W3Ti (Fm-3m) was studied in revTPSS, where its calculated band gap equals 0.00 eV.
Within HSE06, LaAuGa3 (I4mm) (on the lattice of LaNiGa3) is found to have a calculated band gap of 0.00 eV.
In the lab, SiP (Cmc21) shows a band gap of 1.71 eV. silicon monophosphide (R-3m) was studied in HSE06+D3(BJ), where its calculated band gap equals 0.60 eV.
As measured, MgO2 (Pa-3) has an optical gap of 4.41 eV (nanostructure, UV-Vis absorption). Within LDA, MgO2 (Pa-3) is found to have a calculated band gap of 3.98 eV.
In experiments on unstrained CuAlTe2 (I-42d), the band gap is 2.06 eV. Within PBEsol, chalcopyrite copper aluminium ditelluride (-2.4% (001) biaxial strain, out-of-plane dimension fixed) is found to have a calculated band gap of 1.31 eV.
Within ωB97X, AgRbTe (P-6m2) (lattice parameters set to CsAgTe values) is found to have a calculated band gap of 4.96 eV.
Within v2-sregTM, Ni4CaO8 (R-3m) is found to have a calculated band gap of 0.00 eV.
HgCdMgTe3 (Cm) was studied in M06-2X, where its calculated band gap equals 3.63 eV.